Simulation summary

| formula | space group | case | experiment | functional | remark | result |
|---|---|---|---|---|---|---|
| ordered In0.5Ga0.5As | #156 | - | - | PBEsol | - | formation energy -0.23 eV per atom |
| Li3H2F | #71 | - | - | PBE0-1/3+SOC | - | computed band gap 6.98 eV |
| PbSiC | P-3m1 | - | - | MS1 | - | volume 21.6 Å³ per atom |
| cobalt nickel germanide (CoNiGe2) | #26 | - | - | N12 | doubtful: it relaxed to a cell whose proportions differ from the given one's by over 8% | density of states within about 0.2 eV of the Fermi level 0.426 states/eV per atom |
| indium gold antimonide (In4AuSb5) | #160 | - | - | HSE06 | - | formation energy -0.09 eV per atom |
| intermetallic Ti4WCo5 | #123 | - | - | AM05 | - | density of states within about 0.2 eV of the Fermi level 1.165 states/eV per atom; largest spin moment on one atom 0.290 μB |
| CaCu4In | F-43m | -0.75% uniaxial strain along [001] | - | r²SCAN+D3(BJ) | - | density of states within about 0.2 eV of the Fermi level 0.442 states/eV per atom |
| rhodium mercury antimonide (Rh3Hg2Sb) | #164 | - | - | SevenNet-l3i5 (machine-learned potential) | doubtful: the cell is unstable against strain in DFT | shear modulus (Hill average) 16.22 GPa; Young's modulus (Hill average) 47.13 GPa; elastic constant C11 205.6 GPa; elastic constant C12 159.3 GPa; elastic constant C13 134.4 GPa; elastic constant C33 241.8 GPa |
| ordered KSi0.5Ge0.5H3 | #6 | - | - | MACE-MPA-0+D3(BJ) (machine-learned potential) | - | volume 16.1 Å³ per atom |
| SrO2 | C2/c | at 10 GPa | SrO2 (I4/mmm) at ambient pressure: volume 13.76 Å³/atom (diffraction) | SCAN+rVV10 | - | volume 12.6 Å³ per atom |
| ordered RuCuZn1.5Cd0.5 | #69 | ε_biax = -1% in the (001) plane | - | AM05 | - | volume 13.2 Å³ per atom |
| intermetallic Ta2Au | #69 | - | - | vdW-DF3-opt1 | - | density of states within about 0.2 eV of the Fermi level 0.624 states/eV per atom; mean Fermi velocity 5.076 10⁵ m/s |
| potassium yttrium niobium oxide (KY2NbO6) | #146 | - | - | r2SCAN | without LO-TO splitting | highest zone-center phonon frequency 692 cm⁻¹ |
| NiAs-type ScTe | P63/mmc | - | - | HISS | - | computed band gap 0.00 eV |
| intermetallic BaRh2Sn | #166 | - | - | MACE-MPA-0 (machine-learned potential) | without LO-TO splitting | highest zone-center phonon frequency 178 cm⁻¹ |
| ordered Cd0.75Hg0.25S0.5Se0.5 | #160 | - | - | LDA | - | volume 26.1 Å³ per atom |
| yttrium silver selenide (YAgSe2) | #164 | - | - | LDA | - | computed band gap 0.64 eV |
| ordered Mo0.5W0.5Pt5 | #12 | - | - | HSE06 | - | volume 15.1 Å³ per atom |
| Rb2NbSeBr3Cl2 | #42 | - | - | PBEsol | doubtful | hole mass (harmonic mean over directions) 1.168 m_e |
| beryllium mercury zinc telluride (BeHg2ZnTe4) | #160 | ε_biax = +1.2% in the (10-10) plane | - | MACE-MPA-0 (machine-learned potential) | without LO-TO splitting | highest zone-center phonon frequency 452 cm⁻¹ |
| ordered Ga0.5Al0.5BN2 | #8 | ε_biax = -0.8% in the (100) plane | - | SevenNet-l3i5 (machine-learned potential) | - | energy relative to the unstrained cell 1.872 meV/atom; mean in-plane stress, positive in tension -4.507 GPa |
| lead lanthanum tin oxide (PbLa2SnO6) | #146 | - | - | HSE06 | - | density 7.116 g/cm³; mean distance to the nearest neighbour 2.176 Å; lattice constant a 5.978 Å; lattice constant c 15.83 Å; mean distance from the Pb site to its 6 nearest neighbours 2.599 Å |
| iridium nickel indium boride (IrNi2InB) | #123 | - | - | SOGGA | - | density of states within about 0.4 eV of the Fermi level 0.467 states/eV per atom |
| Hg3SeTe2 | #5 | - | - | HSE06 | - | lattice constant a 7.960 Å; lattice constant b 4.792 Å; lattice constant c 10.21 Å; density 7.987 g/cm³; mean distance to the nearest neighbour 2.589 Å |